DFT results

We ran r²SCAN+rVV10 on antimony-121 Mössbauer spectra of Ag₄Sb₃Se₈ in R3̄m, rhombohedral and found that its isomer shift (IS) at the Sb site relative to InSb is -5.65 mm/s, its Mössbauer quadrupole coupling of antimony is -1.52 mm/s, its zz component of the Sb electric-field-gradient tensor in its principal axis system is 3.47 ×10²¹ V/m² and its (Vxx − Vyy)/Vzz at the Sb site is 0.07.
We ran r²SCAN+rVV10 on Ca₂YAgTe₄ in P2/m, monoclinic and found that its n(Ag 4d) per atom summed over filled states is 9.9, its silver 4d band centre (filled states only, valence band top at zero) is -3.43 eV, its n(Y 4d) per atom summed over filled states is 1.8, its n(Te 5s) per atom summed over filled states is 1.8, its tellurium 5s band centre (filled states only, valence band top at zero) is -10.76 eV and its n(Te 5p) per atom summed over filled states is 5.1.
When CaPd₆Ge₄ in P6̄m2, hexagonal is calculated with r²SCAN, the stiffness coefficient c11 is 203 GPa, the stiffness coefficient c12 is 117 GPa, the stiffness coefficient c13 is 117 GPa, the stiffness coefficient c33 is 177 GPa and the stiffness coefficient c44 is 54.9 GPa.
When VMnAs in P4/nmm is calculated with r²SCAN, the V 3d contribution to N(EF) in states per eV per V atom is 0.66, the Mn 3d contribution to N(EF) in states per eV per Mn atom is 0.37, the As 4s contribution to N(EF) in states per eV per As atom is 0.003 and the As 4p contribution to N(EF) in states per eV per As atom is 0.059.
When Tl₂PbGeCl₆ in C2/m, monoclinic is calculated with r²SCAN+rVV10, the ΔE(VB1–VB2) is 1.75 eV.
We ran r²SCAN on La₃Sc₂Zn₃ in Immm, orthorhombic and found that its stiffness coefficient c44 is 16.6 GPa, its stiffness coefficient c55 is 38.1 GPa and its stiffness coefficient c66 is 39.4 GPa.
Experiment gives AsS (P21/c) a band gap of 2.4 eV (single crystal, photoconductivity threshold). When AsS in P2₁2₁2₁, orthorhombic is calculated with HSE06, the computed smallest valence-to-conduction band separation at the same k-point is 2.48 eV and the bandgap calculated with spin–orbit coupling (SOC) is 2.41 eV.
We ran r²SCAN+rVV10 on CsRbK2OI2 in I4mm and found that its shortest K–O bond length is 2.68 Å, its shortest Rb–O bond length is 2.68 Å, its shortest Cs–O bond length is 2.76 Å and its shortest K–I bond length is 3.64 Å.
When CaZn5Al2 in Immm is calculated with r²SCAN, the ε″ (interband, 3 eV) is 18 and the ε″ (interband, 5 eV) is 4.1.
We ran r²SCAN on EuRu₂Ge₂ in I4/mmm, tetragonal and found that its E_f is -0.61 eV per atom.
We ran r²SCAN on Cu6Ag in Immm and found that its ε″ (interband, 3 eV) is 6.3 and its ε″ (interband, 5 eV) is 6.1.
When Cs₃BiO₃ in P2₁3, cubic is calculated with r²SCAN+rVV10, the DOS effective mass md* of the conduction band is 6.3 m_e, the NC (300 K) is 4e+20 cm^-3, the energy offset of the second conduction band from the first is 0.00 eV, the effective mass of holes is 9.9 m_e, the m*_DOS,h is 15 m_e and the effective density of states for holes at T = 300 K is 1.5e+21 cm^-3.
We ran r²SCAN on Y₄NiIr₃ in Pmmm, orthorhombic and found that its average Bader volume of Y is 14.1 Å^3, its average Bader volume of Ni is 21.1 Å^3 and its average Bader volume of Ir is 26.8 Å^3.
When TaCr₃Al₂C₂ in P3m1, trigonal is calculated with r²SCAN, the n(C 2p) per atom summed over filled states is 3.2 and the C 2p-band center vs. EF (occupied states) is -4.93 eV.
When Mg2RhBi5 in Cmcm is calculated with r²SCAN+rVV10, the zz component of the Mg electric-field-gradient tensor in its principal axis system is -1.08 ×10²¹ V/m², the (Vxx − Vyy)/Vzz at the Mg site is 0.71, the Mg quadrupolar coupling constant CQ (absolute value) is 5.22 MHz, the highest nuclear quadrupole resonance frequency of magnesium is 1.45 MHz, the zz component of the Rh electric-field-gradient tensor in its principal axis system is 0.91 ×10²¹ V/m² and the (Vxx − Vyy)/Vzz at the Rh site is 0.38.
When Y4AlTe in Pnma is calculated with r²SCAN, the density of states at the Fermi energy including spin-orbit interaction is 0.70 per eV per atom.